Ba2CoB2O6 [C2/m] / HISS (remark: not the ground state) / calculated band gap 5.77 eV
orthorhombic TeSeO4 [Ima2] / HSE06 / calculated band gap 4.13 eV
(110)-oriented cubic Ra2SrPtO6 surface [Fm-3m], 12.1 Å thick layer / PET-MAD-S 1.6 (machine-learned potential) / surface energy 1.17 J/m²
(110)-oriented orthorhombic MgZn2Te3 surface [C2221], 5.9 Å thick layer / AM05 / electron affinity 3.32 eV
(110)-oriented cubic SrMgLaIn surface [F-43m], 11.2 Å thick layer / HSE06 / work function 3.22 eV
WPtNi [I4mm], (100) surface, 4.1 Å film / vdW-DF-cx (remark: doubtful: it includes the strain energy of another functional's geometry) / surface energy 3.25 J/m²
Heusler HfAu2In, magnesium at the indium position, 1 of 8 replaced / PBEsol (remark: doubtful) / substitution energy -1.02 eV
monoclinic ThPbI2Br4 [Cc] / PBEsol / formation energy -1.42 eV per atom
monoclinic Y7Ga3N2 [P2/m], silicon at the gallium position (12-fold site), 1 of 6 replaced / PBEsol / density of states within about 0.4 eV of the Fermi level 0.475 states/eV per atom
triclinic ZnCd3Te4 [P1] / PBEsol / energy of mixing from ZnTe and CdTe in the I4/m structure 5.801 meV/atom
cubic Ag2MoO4 (silver orthomolybdate) [Fd-3m] / SCAN+rVV10 / calculated band gap 2.24 eV [experimental value: optical gap 3.38 eV (the highest of five samples, the lowest being 3.30 eV, at an unstated temperature, by diffuse reflectance, on a powder)]
monoclinic Sn5Ge5Si6 [Cm] / N12 / formation energy 0.16 eV per atom
(100)-oriented tetragonal CaIrSn3 surface [I4mm], 4.7 Å thick layer / r2SCAN / work function 4.05 eV
monoclinic Cu2SiS3 [Cm] / evGW0@r2SCAN / calculated widest gap near the Fermi level 1.931 eV / calculated gap between filled and empty levels 1.931 eV [experimental value: Cu2SiS3 (phase not stated): band gap 2.56 eV]
(110)-oriented tetragonal Sc4TiIn5 surface [P4/mmm], 8.8 Å thick layer / r2SCAN+rVV10 / net magnetic moment 0.00 μB per atom
rhombohedral CuCrS2 (copper chromium disulfide) [R3m], neutral missing chromium atom, cell size N_atoms = 28 / r2SCAN (remark: doubtful: the moment doesn't fit the electron count, so bands are partly filled on this k-mesh) / net spin moment of the cell 15.15 μB / largest spin moment on one atom 2.913 μB
monoclinic Hf7TiCo4Au4 [Cm] / BEEF-vdW (remark: doubtful: it includes the strain energy of another functional's geometry) / energy of mixing from Hf2CoAu and Ti2CoAu in the P21/m structure 7.176 meV/atom
Mn2Fe3Al4, film, in (10-10) orientation,, around 14 Å in thickness, indices relative to the ordered structure's axes, outermost Al exchanged for In / r2SCAN (remark: doubtful) / density of states within about 0.2 eV of the Fermi level 0.578 states/eV per atom / spin polarisation near the Fermi level -24.15 % / largest spin moment on one atom 3.692 μB
wurtzite indium monoarsenide / GFN1-xTB (tight binding) / volume 28.1 Å³ per atom [experimental value: InAs (F-43m): volume 27.79 Å³/atom (diffraction)]
cubic K2FeO6I [Fm-3m] / r2SCAN+rVV10 (remark: not the ground state) / largest spin moment on one atom 4.040 μB
monoclinic In2Ga3AlAs6 [P2], neutral missing arsenic atom (next to 2 Ga and 2 In), cell size N_atoms = 24 / r2SCAN (remark: doubtful) / net spin moment of the cell 0.258 μB / largest spin moment on one atom 0.029 μB
tetragonal Cu4TiTe4 [I-42m] / optB88-vdW (remark: doubtful) / hole mass (harmonic mean over directions) 0.754 m_e
tetragonal Ba2Sc2Sb2P [I4/mmm] / MACE-MPA-0 (machine-learned potential) / volume 31.9 Å³ per atom
(100)-oriented beta-MoNi4 surface, 8.5 Å thick layer / PBEsol / density of states within about 0.2 eV of the Fermi level 1.047 states/eV per atom
(100)-oriented tetragonal chromium monoboride surface, 4.3 Å thick layer / PBEsol / density of states within about 0.2 eV of the Fermi level 0.880 states/eV per atom / spin polarisation near the Fermi level 2.24 % / largest spin moment on one atom 1.002 μB
tetragonal AgCuAl2S4 [I-42m], cobalt at the aluminum position, 1 of 8 replaced / r2SCAN+rVV10 (remark: doubtful: the moment doesn't fit the electron count, so bands are partly filled on this k-mesh) / calculated widest gap near the Fermi level 0.793 eV / calculated gap between filled and empty levels 0.000 eV
orthorhombic Ga3AlN2P2 [Amm2], germanium at the gallium position (site 1 of 2), 1 of 18 replaced / SCAN+rVV10 / calculated gap between filled and empty levels 0.000 eV
tetragonal YPdZnGe2 [I-4m2], silicon at the germanium position, 1 of 10 replaced / SevenNet-l3i5 (machine-learned potential) / substitution energy -0.30 eV
tetragonal Ca2PdCu4Ge3 [P-4m2], neutral native germanium interstitial, cell size N_atoms = 30 / PBEsol / density of states within about 0.4 eV of the Fermi level 0.387 states/eV per atom
Al2GeS [I-42d] / PBEsol / elastic constant C13 50.44 GPa / elastic constant C33 99.81 GPa / elastic constant C44 42.05 GPa / Poisson's ratio (Hill average) 0.290 / longitudinal speed of sound in a polycrystal 6.029 km/s / transverse speed of sound in a polycrystal 3.277 km/s
hexagonal NbWIr6 [P-6m2] / r2SCAN / density of states within about 0.4 eV of the Fermi level 0.446 states/eV per atom
(010)-oriented monoclinic Na2ZnPH surface [P21/m], 9.9 Å thick layer / PBEsol / ionization potential 4.04 eV